Simulation summary

1. tetragonal ordered Sr₀.₇₅Ca₀.₂₅S [P4/mmm, tetragonal]: GGA-PBEsol E_form -2.20 eV per atom
2. rutile MoO2 [P42/mnm], (110) surface, 13.9 Å film: r²SCAN E_vac − EF 5.65 eV; vs experimental value: MoO2 (P21/c): work function 5.9 eV (photoemission spectroscopy)
3. monoclinic Sr₂CaIn₂As₄ [C2/m, monoclinic]: HSE E_form -0.94 eV per atom
4. orthorhombic MgSn₂Sb₂ [Cmc2₁, orthorhombic]: r²SCAN E_form -0.02 eV per atom
5. monoclinic Hf₃S₂Se₂Te₂ [C2, monoclinic], nanosheet, 2-layer stack: HSE06+D3 theoretical band-gap energy 0.93 eV
6. RbTlAu2I4 [I222], (010) surface, 4.3 Å film: r²SCAN electron affinity χ 2.67 eV
7. Fe [Fm-3m]: optB86b-vdW+SOC (remark: doubtful) total magnetic moment per atom 0.02 μB per atom; vs experimental value: Fe (bcc, Im-3m): saturation moment per atom 2.2 μB
8. tetragonal Cu₂Te₂O₅Cl₂ [P-4, tetragonal]: HSEsol (remark: not the ground state; doubtful) theoretical widest DOS gap near the Fermi level EF 2.985 eV
9. cubic TaTcIrAl [F-43m, cubic], (110) slab, film 10.9 angstroms in thickness: r²SCAN nearest-neighbor distance averaged over all atoms 2.621 angstrom, vertical distance between the film's topmost and bottommost nuclei 8.966 angstrom, shortest interatomic contact 2.562 angstrom
10. orthorhombic GaBAs₂ [Fmm2, orthorhombic], neutral As antisite on the Ga site (site 2 of 2), 32 atoms/cell: r²SCAN mean outward relaxation of the nearest neighbours around the defect 0.082 angstrom, largest displacement of a host atom 0.278 angstrom
11. triclinic Ge₅Si [P-1, triclinic], Al incorporated on the Ge sublattice (site 5 of 5), substituted fraction x = 1/20: MACE-MPA-0 (machine-learned potential) ΔE_sub 0.26 eV
12. delafossite LaCuO₂, W incorporated on the La sublattice, substituted fraction x = 1/8: r²SCAN unit-cell parameter a 3.787 angstrom, lattice parameter c 16.79 angstrom, mean distance between the dopant and its 6 nearest neighbours 2.186 angstrom, atomic volume change ΔΩ/Ω0 -3.994 %
13. Rb2CrCl4 [I4/mmm], (001) surface, 7.9 Å film: r²SCAN surface energy γ 0.10 J/m²
14. trigonal HfSn₄S₆Se₄ [P3m1, trigonal], neutral Se vacancy (site 3 of 4), relative to the pure elements, supercell of 45 atoms: r2SCAN+D3(BJ) E_f 1.61 eV
15. triclinic GaSn₇Si₆Ge₁₀ [P1, triclinic], large pair separation: GGA-PBEsol (remark: doubtful: the cells may differ in a second way, such as a distortion that only some of them made, so their differences needn't come from the stated change) energy change ΔE on forming the pair from isolated defects 0.121 eV
16. Ca2Ni2Ge, (100) film, about 9 Å thick (on the ordered crystal's own axes), with Ba for the outermost Ca: r2SCAN-L theoretical band-gap energy 0.00 eV